Measurements on TlCl (Pm-3m) find a formation enthalpy of -204 kJ/mol, or -1.06 eV/atom (cubic, 298 K). With r²SCANh, we obtain for CsCl-type TlCl a formation energy from the elements of -1.18 eV/atom. Measurements on Zn2GeO4 (R-3) find a = 14.22, c = 9.48 Å. Calculations on Zn₂GeO₄ (R3̄, #148) with BLYP yield a lattice constant a of 14.584 Å and a length of lattice vector c of 9.744 Å. Experimentally, VBO3 (R-3c) has a = 4.573, c = 14.32 Å (diffraction). Calculations on calcite-type VBO₃ (R3̄c, #167) with PBE+U yield a lattice constant a of 4.663 Å and a length of lattice vector c of 14.763 Å. When MnMoO4 (C2/m) is measured, the formation enthalpy is -284.8 kcal/mol (298 K, solution calorimetry). Calculations on alpha-MnMoO₄ (C2/m, #12) with PBE+U yield a formation energy from the elements of -2.09 eV/atom.